First-principles data

Q: What does r²SCAN give for La2Pt6Si [P-3m1, no. 164]?
A: The volume is 18.8 Å³ per atom.

Q: What does r²SCAN+U give for CoO7P2Sr [P21/c, no. 14]?
A: The volume is 12.7 Å³ per atom.
In experiments on it, the volume is 12.65 Å³/atom (diffraction).

Task: estimate the r²SCAN result for AuCdCsS2 [Cmme, no. 67].
Answer: volume 28.8 Å³ per atom
In the lab, it shows a volume of 27.93 Å³/atom (diffraction).

Task: estimate the r²SCAN+rVV10 result for Br2HNp [P63/mmc, no. 194].
Answer: volume 23.7 Å³ per atom

Task: estimate the r²SCAN result for IrSeSn [Pbca, no. 61].
Answer: volume 20.1 Å³ per atom

Task: estimate the r²SCAN result for Ba7O19Ti6 [C2/m, no. 12].
Answer: volume 14.4 Å³ per atom

Task: estimate the r²SCAN result for Co7Pd24Zr [Pm-3m, no. 221].
Answer: volume 14.5 Å³ per atom

Task: estimate the r²SCAN result for CsLiO4Te [I-4, no. 82].
Answer: volume 20.5 Å³ per atom

Q: What does r²SCAN give for TiW31 [Fm-3m, no. 225]?
A: The volume is 15.9 Å³ per atom.

Q: What does r²SCAN+rVV10 give for In2Sm5Te2 [Cmce, no. 64]?
A: The volume is 29.7 Å³ per atom.

Task: estimate the r²SCAN result for B4CoFe3 [Amm2, no. 38].
Answer: volume 8.0 Å³ per atom

Task: estimate the r²SCAN+rVV10 result for Ag2GeSTe2 [Cmc21, no. 36].
Answer: volume 27.4 Å³ per atom

Task: estimate the r²SCAN+rVV10 result for O7RuSb3 [C2, no. 5].
Answer: volume 13.3 Å³ per atom

Task: estimate the r²SCAN result for AgIn3Sb2Te2 [P-4m2, no. 115].
Answer: volume 34.7 Å³ per atom

Task: estimate the r²SCAN result for CoGa4Sc [Cmcm, no. 63].
Answer: volume 15.7 Å³ per atom

Task: estimate the r²SCAN result for In2STe2 [Imm2, no. 44].
Answer: volume 34.1 Å³ per atom

Q: What does HSE06 give for HgMg3O4 [Pmn21, no. 31]?
A: The volume is 13.0 Å³ per atom.

Task: estimate the r²SCAN result for Cu3Ni4O12Zr [Im-3, no. 204].
Answer: volume 9.1 Å³ per atom

Task: estimate the r²SCAN+rVV10 result for O4SnTi [P-421m, no. 113].
Answer: volume 11.2 Å³ per atom

Q: What does r²SCAN+rVV10 give for AuCd24Hg7Te32 [P-43m, no. 215]?
A: The volume is 34.5 Å³ per atom.

Task: estimate the r²SCAN result for NZr36 [P-3m1, no. 164] (ISPIN = 1).
Answer: volume 23.0 Å³ per atom

Task: estimate the r²SCAN+rVV10 result for GeMg2Se4 [Pnma, no. 62].
Answer: volume 23.7 Å³ per atom

Task: estimate the r²SCAN+rVV10 result for cubic platinum dibismuthide.
Answer: volume 25.4 Å³ per atom
As measured, PtBi2 (Pa-3) has a volume of 25.09 Å³/atom (diffraction).

Q: What does GGA-PBEsol give for Cr2Ge5Ti4 [Ibam, no. 72]?
A: The volume is 14.4 Å³ per atom.